{"compound": "InGaP2", "space_group": "P3m1", "method": "DFT-PBE", "cell volume per atom [Å3/atom]": 23.6}
{"compound": "hcp Hf", "experimental value": "volume = 22.38 Å³/atom (diffraction)", "method": "SevenNet-0 (machine-learned potential)", "cell volume per atom [Å3/atom]": 22.5}
{"compound": "InGaN2", "space_group": "P-4m2", "method": "DFT-PBEsol", "cell volume per atom [Å3/atom]": 13.3}
{"compound": "NaLiBa6N2", "space_group": "P-6m2", "system": "+3% biaxial strain in the (0001) plane", "method": "DFT-PBEsol", "cell volume per atom [Å3/atom]": 42.8}